Computed values

r2SCAN run on rhodochrosite (MnCO₃), gallium replacing manganese, substituted fraction x = 1/8 (remark: doubtful: it includes the strain energy of another functional's geometry) finished: energy of substitution = 2.78 eV
PBEsol run on FeCo₄Ni₃ (space group P3m1), gallium replacing cobalt (next to 6 Co, 3 Fe and 3 Ni), 25% Ga substitution finished: N(E) within ~0.4 eV of EF = 1.131 states/eV per atom, spin polarization P close to the Fermi level = -48.67 %, net spin magnetization integrated over the cell = 8.45 μB, maximum local spin moment = 1.961 μB
rev-vdW-DF2 run on InAlN₂(110) surface (space group I4̄2d), film thickness 5.0 Å finished: ionization potential = 5.21 eV
r2SCAN run on beta-BaZn₂As₂(101) surface (space group I4/mmm), film thickness 3.9 Å finished: electron affinity χ = 3.24 eV
PBE run on Sc₂In₂AlN₅(100) surface (space group C2/m), film thickness 9.1 Å finished: work function Φ = 4.72 eV
PET-OMat-S (machine-learned potential) run on HfZrC2 (space group R-3m), neutral C vacancy (next to 6 Zr), 32-atom cell, from the pure elements finished: defect formation energy = 1.31 eV
PBEsol run on SnSi₃(100) surface (space group Pmn2₁), d_slab = 4.0 Å, hydrogen termination finished: surface formation energy with respect to the bulk and H₂ molecules = 0.210 J/m^2
GFN1-xTB (tight binding) run on Si8GeC5Sn2 (space group P3m1) finished: N(E) within ~0.4 eV of EF = 0.306 states/eV per atom
r2SCAN run on NbCd₃, (111) film, thickness ≈ 12 Å, Pb substituted for the outermost Cd finished: N(E) within ~0.2 eV of EF = 0.553 states/eV per atom
LDA run on NaLiTa₂O₆ (space group R3) finished: ΔHf = -3.10 eV/atom
PBE run on SrPbMgMoO₆ (space group I4̄) (remark: doubtful) finished: directionally averaged hole effective mass (harmonic mean) = 1.519 m_e
PBE run on fcc Co finished: elastic stiffness coefficient c44 = 150.3 GPa, maximum local spin moment = 1.707 μB, isotropic Poisson ratio (VRH) = 0.294, speed of sound (longitudinal, polycrystalline) = 6.333 km/s, S-wave velocity of the polycrystalline material = 3.422 km/s, elastic Debye temperature θD = 512.9 K; vs lab value: C44 92 GPa (298 K), Poisson's ratio 0.337 (β (fcc), 298 K), Debye temperature 410 K (cubic); Co (P63/mmc): longitudinal speed of sound 5.73 km/s (298 K), transverse speed of sound 3000 m/s; Co (cubic close-packed (fcc), nanocrystalline, Fm-3m): ordered moment 1.8 μB (film, 21.6 nm, for Co, 300 K, SQUID magnetometry)
PBEsol run on W₃Mo₂(110) surface (space group C2/m), film thickness 4.2 Å finished: mean distance to the closest neighbouring atom = 2.467 Å, film thickness measured between the outermost atomic centers = 2.926 Å, shortest nearest-neighbor distance = 2.427 Å
PBE run on orthorhombic perovskite CsPbBr₃ finished: ΔHf = -1.42 eV/atom
PBEsol run on CeIr₂P₂ (space group P4/nmm) finished: ΔHf = -1.07 eV/atom
PBE+D3(BJ) run on PbSnO₂ (space group P4/nmm), sheet, 1 monolayer finished: calculated direct band gap = 2.494 eV